GeSi5 (I-4m2), -1.5% biaxial strain parallel to (110), zero out-of-plane strain / GFN1-xTB (tight binding) / strain energy 6.172 meV atom⁻¹ / avg. in-plane stress (+ = tension) -3.074 GPa
CoF2 (P42/mnm), -1.2% biaxial strain in the (001) plane / DFT-r2SCAN / lattice constant a 4.602 Å / c 3.221 Å / density ρ 4.718 g cm⁻³ / avg. NN distance rNN 1.982 Å / min. Co–1NN distance 1.982 Å / longest center-to-vertex distance in the Co coordination polyhedron 2.053 Å [observed: unstrained CoF2 (P42/mnm): density 4.46 g/cm³ (298 K); unstrained CoF2 (rutile, P42/mnm): a = 4.7, c = 3.18 Å]
ordered W0.25Mo0.75Te2 (Pmm2), -1% axial strain in the [001] direction / optB88-vdW / calculated energy gap 0.76 eV
IrNiSi2 (Pmn21), +3% biaxial strain in the (001) plane / DFT-PBEsol / density of states within about 0.2 eV of the Fermi energy 0.205 states/eV per atom / strain energy 23.96 meV atom⁻¹ / avg. in-plane stress (+ = tension) 9.390 GPa
NbP (niobium monophosphide) (I41md) / optB88-vdW / V/N 16.3 A^3/atom
ordered BaZr0.5Ti0.5O3 (Pmm2), biaxial ε∥ = -2.25%, (001) plane / DFT-PBE / electron band mass 0.73 m_e
Pr2NiTiO6 (Fm-3m), at 12 GPa / DFT-PBEsol (remark: doubtful) / total magnetic moment per atom 0.44 μB/atom
GeBi2P2I2 (R-3m) / vdW-DF-cx / V/N 28.5 A^3/atom
rock-salt PbSe (Fm-3m) / MACE-MPA-0 (machine-learned potential) / V/N 30.2 A^3/atom [observed: volume 28.67 Å³/atom (298 K, diffraction)]
ordered Zr0.5Ti0.5Nb2Si6 (P2) / PET-MAD-S 1.6 (machine-learned potential) / V/N 14.7 A^3/atom
SnSi4CGe4 (R3m) / DFT (LDA) / calculated energy gap 0.00 eV
MoReSe3S, isolated sheet, uniaxial Δa/a0 = +2.4%, with a the shortest lattice vector / DFT-PBEsol / vacuum work function 4.23 eV